Calculated properties

With MACE-MPA-0 (machine-learned potential), we obtain for Hf3RhNi2Al3 in P-62m a VRH shear modulus G of 40.46 GPa, an aggregate Young's modulus Y (VRH) of 111.5 GPa, a single-crystal elastic constant C11 of 231.6 GPa, a single-crystal elastic constant C12 of 98.64 GPa, a single-crystal elastic constant C13 of 149.9 GPa and a single-crystal elastic constant C33 of 149.1 GPa.
Calculations on Ti3Cu4 in I4/mmm, tetragonal (+1.2% (001) biaxial strain) with r2SCAN yield a strain along the (001) plane normal of -1.077 %.
In the lab, Cr3B4 (D7b, orthorhombic, Immm) at ambient pressure shows a density of 5.8 g/cm³ (calculated from the unit cell). In the lab, Cr3B4 (Immm) shows a = 2.952, b = 2.986, c = 13.02 Å (diffraction, on the paper's own axes). Calculations on Cr3B4 in Immm, orthorhombic (pressurized to 12 GPa) with r2SCAN yield an a of 2.862 Å, a unit cell dimension b of 2.896 Å, a c of 12.84 Å, a density of 6.216 g/cc, a mean distance to the closest neighbouring atom of 1.898 Å and a smallest first-neighbour distance of boron of 1.705 Å.
Calculations on C4H12F4O2S2Sn2 in P-1, triclinic (pressurized to 4.5 GPa) with r2SCAN+rVV10 yield an a of 5.111 Å, a unit cell dimension b of 7.261 Å, a c of 7.318 Å, a density of 3.204 g/cc and a mean distance to the closest neighbouring atom of 1.378 Å.
Calculations on VCo2 in Fd-3m with PBEsol yield a DOS within ~0.2 eV of E_F of 1.944 states/eV per atom, a VRH shear modulus G of 129.5 GPa, an aggregate Young's modulus Y (VRH) of 333.6 GPa, a single-crystal elastic constant C11 of 399.3 GPa, a single-crystal elastic constant C12 of 193.5 GPa and a single-crystal elastic constant C44 of 151.1 GPa.
With rVV10, we obtain for C10CdMn2O10 in P-1, triclinic a formation enthalpy of -0.86 eV/atom.
Calculations on C6Cl2N2S4 in P21/c, monoclinic (+2.4% (001) biaxial strain) with PET-OMat-S+D3(BJ) (machine-learned potential) (remark: doubtful: it relaxed to a cell whose proportions differ from the given one's by over 8%) yield a strain energy of 1.222 meV/atom and an average in-plane stress (σ_xx + σ_yy)/2 (tensile > 0) of 0.384 GPa.
With PBEsol, we obtain for Ti3IrNi3Si5 in R3m, rhombohedral a mean atomic volume of 14.6 Å^3/atom.
With PBEsol+SOC, we obtain for CuNb2O6 in P42/mnm a maximum site-projected spin moment of 0.588 μB and a magnitude of the largest atomic orbital magnetic moment of 0.056 μB.
With r2SCAN+D3(BJ), we obtain for C8H20AsLiO4 in C2/c a net magnetic moment μ of 0.06 Bohr magnetons per atom.
With HSE06, we obtain for N-Nb2O5 in C2/m (-1% biaxial strain in the (001) plane) (remark: doubtful: the result may have an error that comes from the set-up or the analysis) a d_max from O to its first coordination shell of 1.989 Å.
Calculations on BaHgSn in P63/mmc with HSE06 yield a computed E_g of 0.00 eV.
With HSE06, we obtain for Ca2Nb2SnGe in Cmcm (+0.5% uniaxial strain along [010]) a DOS within ~0.4 eV of E_F of 0.520 states/eV per atom, a strain energy of 0.138 meV/atom and a uniaxial tensile stress (negative in compression) of 0.404 GPa.
Calculations on NiZnAs in F-43m, cubic with PET-OMat-S (machine-learned potential) yield a formation enthalpy of -0.23 eV/atom.
Calculations on SrCaF4 in P4/mmm (-1% biaxial strain in the (001) plane) with DD-RSH-CAM yield a computed E_g of 13.18 eV.
Calculations on In3BiTe2 in I4/mmm, tetragonal with MACE-MPA-0 (machine-learned potential) yield a single-crystal elastic constant C44 of 9.73 GPa, a Poisson's ratio (Voigt–Reuss–Hill average) of 0.326, a polycrystalline longitudinal sound velocity of 2.831 km/s, a transverse acoustic velocity v_T in polycrystalline form of 1.437 km/s and an elastic Debye temperature θ_D of 152.5 K.
With r2SCANh, we obtain for As2TeSeBr2 in Pm, monoclinic (Pm ordered phase, 46% dissimilar pairs) a computed E_g of 1.46 eV.
With LDA, we obtain for LiNbIrAl in F-43m, cubic (remark: without LO-TO splitting) an ω_max(Γ) of 463 cm^-1.
With SevenNet-0 (machine-learned potential), we obtain for MgY2 in I4/mmm, tetragonal (using the MgLa2 cell parameters) (remark: doubtful: it relaxed to a cell whose proportions differ from the given one's by over 8%) a VRH shear modulus G of 6.65 GPa, an aggregate Young's modulus Y (VRH) of 18.54 GPa, a single-crystal elastic constant C11 of 33.21 GPa, a single-crystal elastic constant C12 of 26.16 GPa, a single-crystal elastic constant C13 of 27.07 GPa and a single-crystal elastic constant C33 of 36.33 GPa.
When unstrained SiC (alpha, wurtzite, P63mc) is measured, the electron mass is 0.6 m_e (300 K). With GFN1-xTB (tight binding), we obtain for 21R-SiC in R3m (+2.25% shear strain between [1-100] and [11-20]) a conduction-band effective mass of 0.57 m_0.
Calculations on SnGe2SiO8 in Cmmm, orthorhombic (+1.6% strain applied along the [010] axis) with mBJ yield a hole eff. mass (directional harmonic avg.) of 1.832 m_0.
With PBEsol, we obtain for TaSi3C4 in Amm2, orthorhombic (pressurized to 3 GPa) a DOS within ~0.2 eV of E_F of 0.265 states/eV per atom.
Calculations on CaBi2O6 in P-31m, trigonal (+0.5% (10-10) biaxial strain) with PBEsol (remark: doubtful) yield a hole eff. mass (directional harmonic avg.) of 3.562 m_0.
With HSE06, we obtain for Mg3Pt2Cd2 in R-3m, rhombohedral a lowest ω_opt(Γ) (< 0 if imaginary) of 49.85 cm^-1.
With r2SCAN, we obtain for TiVPt14 in Imm2 a DOS within ~0.4 eV of E_F of 1.163 states/eV per atom, a spin polarization near the Fermi level of 16.14 % and a maximum site-projected spin moment of 1.592 μB.
Calculations on stannite Cu2ZnGeSe4 in I-42m (+2% biaxial strain in the (100) plane, other dimensions held) with CAM-B3LYP yield a strain energy of 7.482 meV/atom and an average in-plane stress (σ_xx + σ_yy)/2 (tensile > 0) of 2.611 GPa.
Calculations on CuHf in Pm-3m, cubic with r2SCAN yield a DOS within ~0.2 eV of E_F of 1.526 states/eV per atom, an average band velocity magnitude at E_F of 2.503 10⁵ m/s, a VRH shear modulus G of 19.37 GPa, an aggregate Young's modulus Y (VRH) of 55.56 GPa, a single-crystal elastic constant C11 of 150.5 GPa and a single-crystal elastic constant C12 of 134.5 GPa.
With PBEsol+DMFT, we obtain for Mn5Co6Zn in Cmmm, orthorhombic a computed E_g of 0.00 eV.
When C6H16CoN10O8 (P-1) is measured, the volume is 8.76 Å³/atom (193 K, diffraction). With rVV10, we obtain for C6H16CoN10O8 in P-1 a mean atomic volume of 8.6 Å^3/atom.
Calculations on Sc3IrZn2 in I4/mmm, tetragonal (I4/mmm ordered phase, 56% dissimilar pairs) with LDA (remark: doubtful: it includes the strain energy of another functional's geometry) yield a formation enthalpy of -0.60 eV/atom.
Calculations on HfZr2Pd4As4 in Pm, monoclinic (+2.25% strain applied along the [001] axis) with r2SCAN yield an a of 6.594 Å, a unit cell dimension b of 3.878 Å, a c of 7.866 Å, a density of 8.968 g/cc, a mean distance to the closest neighbouring atom of 2.583 Å and a smallest first-neighbour distance of hafnium of 2.742 Å.
Calculations on ScRhIn5 in P4/mmm, tetragonal (+0.5% strain applied along the [100] axis) with PBEsol yield a computed E_g of 0.00 eV.